First-principles data

Li2SbOF5 (P3_1), -1.6% biaxial strain parallel to (0001) | HSE06@PBE | computed smallest direct gap: 4.472 eV
2H-tungsten diselenide (P6_3/mmc), -2% biaxial strain parallel to (0001) | PBE+D3(BJ) | computed smallest direct gap: 1.705 eV [lab value: unstrained WSe2 (P63/mmc): smallest direct gap 1.69 eV (0 K, reflectance of the A exciton)]
HfZrO4 (Pc), -1.5% biaxial strain in the (001) plane | BLYP | computed smallest direct gap: 4.152 eV
Al2PSb (R3m) | DFT (PBE) | computed smallest direct gap: 0.376 eV
KMgScN2 (P-4m2), +2.4% uniaxial strain along [001] | PBE0+D3(BJ)-ATM | computed smallest direct gap: 4.095 eV
PbSi4C7 (P-6), same cell size and shape as GeSi4C7 | GFN1-xTB (tight binding) (remark: doubtful: it relaxed to a cell whose proportions differ from the given one's by over 8%) | computed smallest direct gap: 0.639 eV
KCaZrBiO6 (F-43m) | WC | computed smallest direct gap: 1.678 eV
Be4SeTe3 (P-4m2) | HSE06@PBE | computed smallest direct gap: 2.543 eV